| crystal | space group | system | expt. | theory | remark | result |
|---|---|---|---|---|---|---|
| CsCl-type CoFe | - | -1.2% biaxial strain in the (001) plane | - | MEAM (force field) | - | lowest optical phonon frequency at Γ (imaginary shown as negative) 287.0 cm⁻¹ |
| GaAlP₂ (gallium aluminum phosphide) | P3m1, No. 156 | - | - | PET-MAD-S 1.6 (machine-learned potential) | - | bulk elastic modulus 81 GPa |
| MnCoNi₂ intermetallic | Pmmm, No. 47 | -4.5% uniaxial strain along [001] | - | WC | - | D(E) averaged from about 0.4 eV below to about 0.4 eV above EF 1.311 states/eV per atom; maximum atom-resolved spin moment 2.802 Bohr magnetons |
| BaScGeH | P-6m2 | - | - | GGA-PBEsol | - | lowest optical phonon frequency at Γ (imaginary shown as negative) 97.90 cm⁻¹ |
| Ta₂W₃CN₄ | P-6m2, No. 187 | - | - | PET-OMat-S (machine-learned potential) | - | c44 99.87 GPa; Poisson's ratio from the Hill-averaged bulk and shear moduli 0.309; speed of sound (longitudinal, polycrystalline) 5.908 km s⁻¹; polycrystalline shear wave velocity 3.106 km s⁻¹; Debye characteristic temperature from elastic data 469.0 K |
| Sn | P63/mmc | +0.8% biaxial strain in the (11-20) plane | unstrained Sn (I41/amd): volume 27.05 Å³/atom (diffraction) | vdW-DF-cx | - | atomic volume 36.3 Å³/atom |
| TaNbP₂ (tantalum niobium phosphide) | Pmm2, No. 25 | -1.5% biaxial strain in the (010) plane | - | r²SCAN | - | longest Nb bond length in the first coordination shell 2.529 angstrom; out-of-plane strain normal to (010) 1.246 % |
| Ba₂LaTaO₆ (barium lanthanum tantalum oxide) | C2/m, No. 12 | -1% biaxial strain in the (001) plane | - | PET-MAD-S 1.6 (machine-learned potential) | - | strain energy 1.692 meV atom⁻¹; average in-plane stress (tensile positive) -1.676 GPa |
| Ga₂AlN₃ (gallium aluminum nitride) | P6₃mc, No. 186 | - | - | PET-MAD-S 1.6 (machine-learned potential) | - | formation energy -1.00 eV atom⁻¹ |
| cubic perovskite BaMoO₃ | - | -2% biaxial strain in the (110) plane | - | vdW-DF-C09 | doubtful: the k-mesh, or the interpolation on it, may be too coarse | D(E) averaged from about 0.2 eV below to about 0.2 eV above EF 0.363 states/eV per atom |
| L12 MnPt₃ | - | at 6 GPa | MnPt3 (Pm-3m) at ambient pressure: a = 3.897 Å (diffraction) | GGA-PBE | - | a-axis length 3.894 angstrom; D_calc 18.01 g/cc; nearest-neighbor distance averaged over all atoms 2.753 angstrom; min. Mn–1NN distance 2.753 angstrom; longest Mn bond length in the first coordination shell 2.753 angstrom; volumetric strain -2.586 % |
| Mg₄STe₃ | P-4m2, No. 115 | +1.5% biaxial strain in the (001) plane | - | GGA-PBEsol | - | strain energy 1.151 meV atom⁻¹; average in-plane stress (tensile positive) 0.426 GPa |
| MoSSe | - | two-dimensional structure, -1% biaxial strain in its plane | - | PET-OMAD-S (machine-learned potential) | without LO-TO splitting | ω_max(Γ) 426 cm⁻¹ |
| InAlPAs | Pm, No. 6 | +3% uniaxial strain along [010], other dimensions held | - | r²SCAN | - | nearest-neighbor distance averaged over all atoms 2.473 angstrom; min. P–1NN distance 2.385 angstrom; longest P bond length in the first coordination shell 2.591 angstrom |
| SnSeTe | - | two-dimensional structure | - | r²SCAN | - | lowest optical phonon frequency at Γ (imaginary shown as negative) -53.85 cm⁻¹ |
| GeBiSbS₄ | I-4m2, No. 119 | - | - | PW91 | - | lowest optical phonon frequency at Γ (imaginary shown as negative) -146.5 cm⁻¹ |
| B2 TiRu | - | - | - | GGA-PBE | - | c44 87.86 GPa |
| CrSi2 | P6422 | -1.2% uniaxial strain along [0001] | CrSi2 (P6222): highest zone-centre phonon 456 cm⁻¹ (the highest Raman-active mode, at 295 K, by Raman spectroscopy, on a single crystal) | r²SCAN | without LO-TO splitting | ω_max(Γ) 502 cm⁻¹ |
| Zr₃Al₃C₅ (zirconium aluminum carbide) | P6₃/mmc, No. 194 | at 6 GPa | - | GGA-PBEsol | - | D(E) averaged from about 0.4 eV below to about 0.4 eV above EF 0.093 states/eV per atom |
| Cd₃HgTe₄ (cadmium mercury telluride) | Cm, No. 8 | - | - | Stillinger-Weber (force field) | - | atomic volume 33.9 Å³/atom |
| SrHgPCl | Pmm2, No. 25 | - | - | GGA-PBE | - | D_calc 5.000 g/cc; nearest-neighbor distance averaged over all atoms 2.753 angstrom; a-axis length 4.492 angstrom; lattice constant b 6.072 angstrom; unit cell dimension c 4.319 angstrom; average distance from the Cl site to its 6 nearest neighbors 3.241 angstrom |
| RuPb₂TaO₆ (ruthenium lead tantalum oxide) | Fm-3m, No. 225 | - | - | GGA-PBE | - | lowest optical phonon frequency at Γ (imaginary shown as negative) -106.8 cm⁻¹ |
| Sc3GaN4 | R-3m | -1.2% biaxial strain in the (0001) plane | - | GGA-PBE | - | strain energy 4.742 meV atom⁻¹; average in-plane stress (tensile positive) -5.914 GPa |
| Na2TaNbO6 | P4/m | - | - | GGA-PBE | - | G_Hill 106.9 GPa; modulus of elasticity (Hill average) 253.5 GPa; c11 221.5 GPa; c12 67.71 GPa; c13 61.31 GPa |